{"formula": "C3Si3N8", "sg": "Pm", "xc": "PW91", "calculated minimum vertical band gap [eV]": 2.401}
{"formula": "TiSiO4", "sg": "P6_3mc", "case": "biaxially strained by +0.5% in the (0001) plane", "xc": "hybrid DFT (HSE06)", "calculated minimum vertical band gap [eV]": 5.761}
{"formula": "In2AlN3", "sg": "Cmc21", "case": "-1.6% biaxial strain in the (100) plane", "xc": "DFT (PBE)", "calculated minimum vertical band gap [eV]": 0.975}
{"formula": "PbSrZr2O6", "sg": "P4/mmm", "case": "at 12 GPa", "xc": "BLYP", "calculated minimum vertical band gap [eV]": 3.289}
{"formula": "B1 PbSe", "xc": "DFT-LDA", "calculated minimum vertical band gap [eV]": 0.146, "expt.": "smallest direct gap 0.29 eV (rocksalt, 300 K)"}
{"formula": "rutile TiO2", "sg": "P42/mnm", "xc": "DFT (PBEsol)", "calculated minimum vertical band gap [eV]": 1.857, "expt.": "smallest direct gap 3.2 eV (rutile)"}
{"formula": "Ge2SeTe", "sg": "Cm", "case": "[100]–[010] shear strain: +1.2%", "xc": "DFT (PBEsol)", "remark": "doubtful: a label or description may not fit the structure that was computed", "calculated minimum vertical band gap [eV]": 0.310}
{"formula": "Ru4Ge3Sn", "sg": "R3", "case": "biaxially strained by +0.8% in the (0001) plane", "xc": "r2SCAN+rVV10", "remark": "doubtful: the gap is so narrow that the bands may be crossed or inverted", "calculated minimum vertical band gap [eV]": 0.205}
{"formula": "ScInN2", "sg": "P4/mmm", "xc": "DFT (PBE)", "calculated minimum vertical band gap [eV]": 0.654}
{"formula": "BaSrZrGeO6", "sg": "F-43m", "xc": "DFT (r2SCAN)", "calculated minimum vertical band gap [eV]": 4.695}
{"formula": "WMo3S6Se2", "sg": "Cm", "xc": "GFN1-xTB (tight binding)", "remark": "doubtful: it relaxed to a cell whose proportions differ from the given one's by over 8%", "calculated minimum vertical band gap [eV]": 1.292}
{"formula": "cubic In2Ge2O7", "case": "biaxially strained by +1% in the (110) plane", "xc": "PBEsol0", "calculated minimum vertical band gap [eV]": 3.637, "expt.": "unstrained In2Ge2O7 (C2/m): band gap 4.43 eV"}
{"formula": "GeSi7C8", "sg": "Pm", "xc": "TPSS", "calculated minimum vertical band gap [eV]": 2.122}
{"formula": "Li2TaNbO6", "sg": "R3", "case": "biaxially strained by +0.5% in the (11-20) plane", "xc": "HSE06@PBE", "calculated minimum vertical band gap [eV]": 5.441}
{"formula": "InGa2Al3P6", "sg": "Pm", "case": "biaxially strained by +1.5% in the (010) plane", "xc": "DFT (PBEsol)", "calculated minimum vertical band gap [eV]": 1.293}
{"formula": "MoTeSe", "sg": "R3m", "xc": "hybrid DFT (HSE06)", "calculated minimum vertical band gap [eV]": 1.915}
{"formula": "Mg2OsH6", "sg": "Fm-3m", "case": "+3% equibiaxial strain in (111), other strain components zero", "xc": "DFT (PBEsol)", "calculated minimum vertical band gap [eV]": 3.151}
{"formula": "Sr2TiSnO6", "sg": "Fm-3m", "case": "biaxially strained by +2% in the (001) plane", "xc": "PBE0", "calculated minimum vertical band gap [eV]": 5.365}
{"formula": "Y2TaNbO8", "sg": "Immm", "case": "at 10 GPa", "xc": "DFT (PBE)", "calculated minimum vertical band gap [eV]": 2.501}
{"formula": "Sc3AlGaN5", "sg": "Cm", "xc": "DFT (PBEsol)", "calculated minimum vertical band gap [eV]": 1.329}
{"formula": "SnGeSe2", "sg": "Pmn2_1", "case": "biaxially strained by -1.5% in the (010) plane", "xc": "rev-vdW-DF2", "remark": "doubtful: the gap is so narrow that the bands may be crossed or inverted", "calculated minimum vertical band gap [eV]": 0.713}
{"formula": "MgCuP", "sg": "Pnma", "case": "[100]–[001] shear strain: +4.5%", "xc": "LAK", "calculated minimum vertical band gap [eV]": 1.125}
{"formula": "Zn7S6Se", "sg": "Imm2", "xc": "hybrid DFT (HSE06)", "calculated minimum vertical band gap [eV]": 3.011}
{"formula": "SnSi4", "sg": "R3m", "case": "biaxially strained by +0.75% in the (0001) plane", "xc": "DFT (PBEsol)", "remark": "doubtful: the gap is so narrow that the bands may be crossed or inverted", "calculated minimum vertical band gap [eV]": 0.181}
{"formula": "CSiO4", "sg": "I4_1md", "xc": "HSE06@PBE", "calculated minimum vertical band gap [eV]": 7.098}
{"formula": "Mo3WS8", "sg": "Imm2", "xc": "DFT-LDA", "calculated minimum vertical band gap [eV]": 1.519}
{"formula": "Ga2AlBN4", "sg": "Pm", "xc": "HSE06@PBE", "calculated minimum vertical band gap [eV]": 4.271}
{"formula": "SrZrO3", "sg": "Cmcm", "xc": "HSE06@PBE", "calculated minimum vertical band gap [eV]": 5.482}
{"formula": "zincblende GaAs", "sg": "F-43m", "xc": "DFT (PBE)", "calculated minimum vertical band gap [eV]": 0.153, "expt.": "band gap 1.42 eV (300 K)"}
{"formula": "Al4AsP3", "sg": "P-43m", "case": "biaxially strained by +1.5% in the (111) plane", "xc": "GW (G₀W₀@PBE)", "calculated minimum vertical band gap [eV]": 1.819}
{"formula": "MnPSe3", "sg": "C2", "xc": "DFT-LDA", "calculated minimum vertical band gap [eV]": 0.349, "expt.": "MnPSe3 (R-3): optical gap 2.27 eV (at an unstated temperature, by optical absorption)"}
{"formula": "SiO2", "sg": "I4_1/amd", "case": "at 9 gigapascals", "xc": "GW (G₀W₀@PBE)", "calculated minimum vertical band gap [eV]": 10.50, "expt.": "SiO2 (P42/mnm) at ambient pressure: optical gap 8.75 eV (single crystal, 290 K, optical absorption threshold)"}